DFT results

Ge2Te3 in P-31m by the RPA on formation and cohesion (on r2SCAN's orbitals) → formation energy by the RPA -0.02 eV per atom, cohesive energy by the RPA 2.90 eV per atom
NaSnF5 in C2/c by the RPA on formation and cohesion (on r2SCAN's orbitals) (remark: from white Sn) → formation energy by the RPA -2.77 eV per atom
cubic InN by the RPA on formation and cohesion (on r2SCAN's orbitals) (remark: from fcc In) → formation energy by the RPA -0.028 eV per atom [expt.: InN (P63mc): formation enthalpy -4.2 kcal/mol, or -0.0911 eV/atom (298 K)]
Sc5Si3 in P63/mcm by the RPA on formation and cohesion (on r2SCAN's orbitals) → formation energy by the RPA -0.77 eV per atom, cohesive energy by the RPA 4.91 eV per atom [expt.: formation enthalpy -719.1 kJ/mol (solute-solvent drop calorimetry at 1473 K)]
Sr2ZnTeO6 in C2/m by the RPA on formation and cohesion (on r2SCAN's orbitals) → formation energy by the RPA -2.30 eV per atom, cohesive energy by the RPA 4.41 eV per atom
ordered Hf0.5Ti0.5Ru in Fm-3m by the RPA on formation and cohesion (on r2SCAN's orbitals) (remark: from hcp Ti) → formation energy by the RPA -0.779 eV per atom
CaBeAsF in P4/nmm by the RPA on formation and cohesion (on r2SCAN's orbitals) (remark: from grey As) → formation energy by the RPA -2.04 eV per atom
Cs2SnI6 in Fm-3m by the RPA on formation and cohesion (on r2SCAN's orbitals) (remark: from white Sn) → formation energy by the RPA -1.09 eV per atom
LaPt2Si in Cmcm by the RPA on formation and cohesion (on r2SCAN's orbitals) → formation energy by the RPA -1.10 eV per atom
CoTe in P63/mmc by the RPA on formation and cohesion (on r2SCAN's orbitals) (remark: from ferromagnetic hcp Co) → formation energy by the RPA 0.03 eV per atom [expt.: formation enthalpy -38 kJ/mol (298 K)]
211 MAX phase V2AlC by the RPA on formation and cohesion (on r2SCAN's orbitals) → formation energy by the RPA -0.54 eV per atom [expt.: formation enthalpy -188 kJ/mol (give or take 0.037, at 298 K, from a reaction's equilibrium temperature)]
ordered Hf0.25Ti0.75 in P63/mmc by the RPA on formation and cohesion (on r2SCAN's orbitals) (remark: from hcp Ti) → formation energy by the RPA 0.01 eV per atom